- LiCu2AgZrSe4 in P-42m: PET-MAD-S 1.6 (machine-learned potential) average volume per atom 23 Å3/atom
- SrAg2BiF8 in P-1: PBEsol average volume per atom 15 Å3/atom
- BaPdSe2O6 in C2/c: SevenNet-l3i5 (machine-learned potential) average volume per atom 18 Å3/atom
- MgTe in Fm-3m, +1% uniaxial strain along [001]: mBEEF average volume per atom 26 Å3/atom [measured: unstrained MgTe (P63mc): volume 32.42 Å³/atom (diffraction)]
- BaSrZn6In in P-3m1, P-3m1 ordering, 0% unlike pairs: r²SCAN average volume per atom 22 Å3/atom
- FeCo3Pt in P21/m, at 4 GPa: PBEsol average volume per atom 11 Å3/atom
- SrAl2As2 in R-3m: vdW-DF3-opt2 average volume per atom 25 Å3/atom
- ordered Hg0.6Zn0.4Te in R3m: PET-MAD-S 1.6 (machine-learned potential) average volume per atom 33 Å3/atom
- Nb2Co3Al3 in P4mm, under uniaxial strain of +1.5% in the [110] direction: PET-MAD-S 1.6 (machine-learned potential) average volume per atom 14 Å3/atom
- Zr4Ni5Ag3Sn4 in P-43m: PET-OMat-S (machine-learned potential) average volume per atom 17 Å3/atom
- YCrPd6 in P4/mmm: PBEsol (remark: not the ground state) average volume per atom 15 Å3/atom
- ordered YGa2Sc0.5Al0.5N4 in Amm2, under uniaxial strain of -3% in the [001] direction: r²SCAN average volume per atom 13 Å3/atom
- C16H10HgN4O2 in P-1: rVV10 average volume per atom 10 Å3/atom [measured: volume 10.44 Å³/atom (85 K, diffraction)]
- ordered Hf0.5Zr0.5VO4 in P422: r²SCAN average volume per atom 10 Å3/atom
- ordered Cd0.5Mg0.5S in Cmc21: CHGNet 0.3.0 (machine-learned potential) average volume per atom 23 Å3/atom
- PdCu4Ag in F-43m: r²SCAN average volume per atom 13 Å3/atom